First-principles data

Formula	Space group	System	Functional	Remark	Result	measured
Pt$_7$Cu$_2$	P-31m	neutral Cu vacancy, 27-atom supercell, Pt-rich conditions	PBEsol	-	ΔE$_f$ 1.0 eV	-
Sn$_4$SeS$_3$C$_4$N$_4$F$_4$	Pm	-	r2SCAN+rVV10	-	volume 20 Å3/atom	-
Zr$_8$MoWGe$_6$	I-42m	-	PET-OMat-S (machine-learned potential)	-	volume 19 Å3/atom	-
Y$_4$SnC$_2$Bi(11-20) slab	P-6m2	slab thickness = 9.0 Å	r2SCAN+D3(BJ)-ATM	-	N(E) within ~0.2 eV of E$_F$ 0.294 states/eV per atom	-
Sr$_3$Mn$_2$FeO$_9$	P3m1	neutral Mn vacancy (site 1 of 2), 45-atom simulation cell, with respect to the elemental phases	PBEsol	-	ΔE$_f$ 5.5 eV	-
hexagonal tungsten carbide	P-6m2	substitutional Lu impurity at the W site, substitution level 1/18	r2SCAN+rVV10	doubtful: the average over energy may be far from the value at the Fermi level itself, and can even change the other way	N(E) within ~0.4 eV of E$_F$ 0.301 states/eV per atom	-
Ti$_2$SbS	R3m	substitutional As impurity at the Sb site, substitution level 1/16	r2SCAN+SOC	-	N(E) within ~0.4 eV of E$_F$ 0.678 states/eV per atom	-
Hf$_4$FeIr$_3$	I4/mmm	neutral Ir vacancy (8-fold site), 32 atoms/cell	r2SCAN	-	N(E) within ~0.4 eV of E$_F$ 0.547 states/eV per atom; degree of spin polarisation around E$_F$ 25.57 %; largest local magnetic moment (spin contribution) 1.968 μ_B	-
Li$_5$NBr$_2$	Immm	-	PBEsol	-	a-axis length 3.870 angstrom; lattice constant b 5.978 angstrom; c-axis lattice parameter 11.64 angstrom; ρ 2.573 g/cc; avg. NN distance r$_{NN}$ 2.095 angstrom; minimum interatomic distance 1.908 angstrom	a = 6.024, b = 11.796, c = 3.907 Å (powder X-ray diffraction, on the paper's own axes)
Zr3Nb3C2N4	P4mm	Ta substituting for Nb (site 1 of 3), 1 in 12	r2SCAN	-	N(E) within ~0.4 eV of E$_F$ 0.341 states/eV per atom	-
Zr4Sn	Imma	-	PET-OMat-S (machine-learned potential)	-	bulk elastic modulus 93 GPa	-
Fe$_4$Co$_5$	I4/mmm	-	PET-OMat-S (machine-learned potential)	-	bulk elastic modulus 174 GPa	-
Sr$_2$SO$_5$	C2	-	SevenNet-0 (machine-learned potential)	-	bulk elastic modulus 44 GPa	-
TiCu$_5$In$_2$	P4/mmm	neutral antisite Cu on the In sublattice (14-fold site), 32-atom simulation cell, with respect to the elemental phases	r2SCAN	-	ΔE$_f$ 0.4 eV	-
Zr5S4	I4/m	-	SCAN+rVV10	doubtful: the average over energy may be far from the value at the Fermi level itself, and can even change the other way	N(E) within ~0.4 eV of E$_F$ 0.629 states/eV per atom	-
MgCuP(11-20) slab	P6$_3$mc	slab thickness = 9.9 Å	PBEsol	doubtful: the cells may differ in a second way, such as a distortion that only some of them made, so their differences needn't come from the stated change	ionization potential (IP) 4.0 eV	-
Mg$_5$Zr$_2$Ta$_2$	Immm	-	PBEsol	-	volume 21 Å3/atom	-
Co$_3$NiSe$_8$	C2/m	-	r2SCAN+rVV10	-	a-axis length 10.16 angstrom; lattice constant b 6.978 angstrom; c-axis lattice parameter 7.872 angstrom; ρ 6.733 g/cc; avg. NN distance r$_{NN}$ 2.353 angstrom; conventional-cell β 129.9 deg	-
CdHg2ZnS4	P3m1	-	r2SCAN+rVV10	doubtful: it includes the strain energy of another functional's geometry	formation energy -0.6 eV atom⁻¹	-
Ba$_2$Hf$_2$ZrO$_8$	C2/m	-	r2SCAN	-	volume 16 Å3/atom	-
La$_2$Y$_2$PtCu$_3$	Pmm2	-	r2SCAN	-	N(E) within ~0.4 eV of E$_F$ 0.793 states/eV per atom; arithmetic mean of the Voigt and Reuss shear moduli 19.19 GPa; E$_{VRH}$ 52.56 GPa; mixing enthalpy with respect to Pmm2 Y$_4$PtCu$_3$ and Pmm2 La$_4$PtCu$_3$ 13.88 meV per atom; Poisson's ratio (Voigt–Reuss–Hill average) 0.370; isotropic aggregate V$_P$ 3.532 km s⁻¹	-
MoCu$_5$	P4/mmm	substitutional Au impurity at the Cu site (site 2 of 3), substitution level 1/45	PET-MAD-S 1.6 (machine-learned potential)	-	substitution energy 0.0 eV	-
PdAuSn(110) slab	I4mm	slab thickness = 12.5 Å	HSE06	-	N(E) within ~0.2 eV of E$_F$ 0.244 states/eV per atom	-
Y3Ir	Pnma	(010) surface, 4.6 Å film	r2SCAN+SOC	-	N(E) within ~0.2 eV of E$_F$ 0.775 states/eV per atom	-